DFT results

Formula & Symmetry & Case & Theory & Result & experiment \\
\hline
Tl3VSe4 & I-43m & - & r2SCAN+rVV10 & density 7.05 g/cm³; energy above competing phases -48 meV/atom; cohesive energy 3.48 eV/atom & - \\
paratellurite (TeO2) & - & - & r²SCAN & change of the mean refractive index with pressure 24.90 10⁻³ per GPa; largest acousto-optic figure of merit for longitudinal sound 46.72 10⁻¹⁵ s³/kg; largest Brillouin figure n⁷p²/ρv 1050.5 10⁻⁹ m² s/kg & - \\
Mg4ScO4N & I4/mmm & - & r²SCAN & density 3.71 g/cm³; energy above competing phases 43 meV/atom; cohesive energy 5.47 eV/atom & - \\
Sr2Pb & P63/mmc & - & r²SCAN & volume 37.2 Å³/atom & Sr2Pb (Pnma): volume = 38.47 Å³/atom (diffraction) \\
TaMoSe & P4/nmm & - & r2SCAN+rVV10 & volume 18.3 Å³/atom & - \\
rhombohedral rubidium potassium gold antimonide (RbK2Au3Sb2) & R-3m, #166 & - & HSE & theoretical band gap 1.38 eV & - \\
TaNbS & P4/nmm & - & r²SCAN & spin polarisation of the current, negative for the minority spin 0.0 %; lowest plasma frequency of any direction 2.09 eV; highest plasma frequency of any direction 3.67 eV; resistivity times mean free path 20.5 10⁻¹⁶ Ω m²; resistivity times mean free path, along the best axis 16.3 10⁻¹⁶ Ω m²; resistivity times mean free path, along the worst axis 42.7 10⁻¹⁶ Ω m² & - \\
orthorhombic NbOCl2 & Pmn21, #31 & - & HSE & theoretical band gap 1.85 eV & - \\
orthorhombic hafnium telluride (HfTe3) & Pmmn, #59 & - & rev-vdW-DF2 & formation energy -0.62 eV/atom & - \\
rhombohedral K2ZnSe2O6 & R-3m, #166 & - & r2SCAN+rVV10 & theoretical band gap 4.95 eV & - \\
Bi2InS4 & R-3m & - & r²SCAN & net magnetic moment 0.00 μB/atom & - \\
cubic Li-In-Bi compound LiInBi & F-43m, #216 & - & r²SCAN & net magnetic moment 0.00 μB/atom & - \\
tetragonal potassium zinc tin arsenide (KZn4SnAs2) & P4/mmm, #123 & - & GGA-PBEsol & formation energy -0.18 eV/atom & - \\
tetragonal europium telluride (EuTe2) & I4/mmm, #139 & - & r2SCAN+rVV10 & volume 31.1 Å³/atom & - \\
Sc(NH2)3 & P-1 & - & HSE & theoretical least direct gap 4.22 eV & - \\
orthorhombic rubidium scandium indium oxide (Rb2ScInO4) & Pmma, #51 & - & PBEsol, with the gap widened to HSE06's & electronic permittivity with the gap widened to HSE06's 3.6; static permittivity with the gap widened to HSE06's 16.4 & - \\
hexagonal Zr-Cu-Ga compound ZrCuGa & P-6m2, #187 & - & r²SCAN & net magnetic moment 0.00 μB/atom & - \\
hexagonal InTlSeS & P63/mmc, #194 & - & HSE & theoretical least direct gap 1.51 eV & - \\
monoclinic AgTmGe2S4 & Cm, #8 & - & r2SCAN+rVV10 & volume 20.6 Å³/atom & - \\
tetragonal potassium iron selenide (KFeSe2) & I-42d, #122 & - & r²SCAN & density 3.63 g/cm³; cohesive energy 3.50 eV/atom & - \\
monoclinic titanium nickel ruthenium phosphide (Ti3Ni15Ru5P6) & Cm, #8 & - & GGA-PBEsol & net magnetic moment 0.00 μB/atom & - \\
PtI2 & C2/m & - & r2SCAN+rVV10 & formation energy -0.12 eV/atom & PtI2 (phase not stated): formation enthalpy = -16.7 kJ/mol (298 K) \\
tetragonal ZrKRb2OF5 & I4mm, #107 & - & HSE & theoretical least direct gap 6.32 eV & - \\
Mg2SnO4 & P4122 & temperature: 300, bands: hse06, carriers: electrons, doping: 19 & phonons at Γ and the response to a field (r2SCAN) & static permittivity, as AMSET was given it 8.0; polar phonon's effective energy 78 meV & - \\